First-principles data

r2SCAN meta-GGA predicts that AlSeI [Pmn21] has a cell volume per atom of 33 Å3/atom.
r2SCAN+rVV10 predicts that NaBa2OsO6 [Fm-3m] has a cell volume per atom of 14 Å3/atom. Experimentally, it has a volume of 14.23 Å³/atom (diffraction).
r2SCAN meta-GGA predicts that Au2KGeTe4 [I-42m] has a cell volume per atom of 31 Å3/atom.
r2SCAN meta-GGA predicts that AuPbO2 [P-1] has a cell volume per atom of 17 Å3/atom.
r2SCAN meta-GGA predicts that MoDyB4 [Pbam] has a cell volume per atom of 11 Å3/atom.
r2SCAN+rVV10 gives Mo3Cs2As3 [P-6m2] a cell volume per atom of 28 Å3/atom.
r2SCAN meta-GGA predicts that beryllium diphosphide [I41/amd] has a cell volume per atom of 16 Å3/atom.
r2SCAN meta-GGA gives Al2InNaS4 [P4/mcc] a cell volume per atom of 21 Å3/atom.
r2SCAN meta-GGA predicts that CuYP [P63/mmc] has a cell volume per atom of 17 Å3/atom.
r2SCAN+U gives V2Ca3Na2F12 [C2/m] a cell volume per atom of 14 Å3/atom.
r2SCAN meta-GGA gives RhCeAs [I41md] a cell volume per atom of 21 Å3/atom. Measurements on RhCeAs (Pnma) find a volume of 19.92 Å³/atom (diffraction).
r2SCAN+rVV10 gives Rh2SbTe2 [P63/mmc] a cell volume per atom of 22 Å3/atom.